## MnF2 in #205
r2SCAN+U+rVV10, by a search for non-collinear orders results
net moment with spins free to turn: 0.00 μB per formula unit

## AuNiMn2 in #139
DFT-r2SCAN results
volume: 14.4 Å³/atom

## BiSb in #62, (1 0 0) slab
r2SCAN+D4 results
surface energy: 0.22 J/m2

## Zr2Ti2N3 in C2/m
DFT-r2SCAN results
density: 6.17 g/cm³
energy above competing phases: -19 meV/atom
cohesive energy: 6.78 eV/atom
states at Fermi level: 0.47 per eV per atom

## SiF4 in Pbcn
diffusion Monte Carlo on cohesion (with LDA's fixed nodes, against r2SCAN) results
correction by diffusion Monte Carlo to the cohesive energy: 0.06 eV per atom

## WRu2O6 in #31
r2SCAN+U results
largest atomic moment: 0.63 μB
magnetisation: 0.00 T
lead of parallel spins over the best other order: -32 meV per magnetic atom

## Co6Pd3C in P63/mmc
DFT-r2SCAN results
volume: 12.2 Å³/atom

## Bi6ZnNa in #160
DFT-r2SCAN results
density: 8.34 g/cm³
energy above competing phases: 30 meV/atom
cohesive energy: 2.11 eV/atom
states at Fermi level: 0.12 per eV per atom

## Mn3Ti2Zr in #160, (10-14) slab
DFT-r2SCAN results
surface energy: 1.89 J/m2

## Co3Si in Cmcm, double counting: fixed, bands: pbesol, kelvin: 600
PBEsol+DMFT at 600 K with a fixed double counting results
magnetic ions' share of the states at the poorer edge of the gap by DMFT, taken as 0 if there is no gap or a wide band sets it: 0.00 %

## LiBO2 in #33
DFT-r2SCAN results
volume: 7.2 Å³/atom
measured: LiBO2 (P21/c): volume 9.26 Å³/atom (diffraction)

## Li5Rh3O8 in R-3m
DFT-r2SCAN results
largest atomic moment: 0.32 μB
magnetisation: 0.00 T
size of the spin polarisation at Fermi level: 0.00 %
lead of parallel spins over the best other order: -19 meV per magnetic atom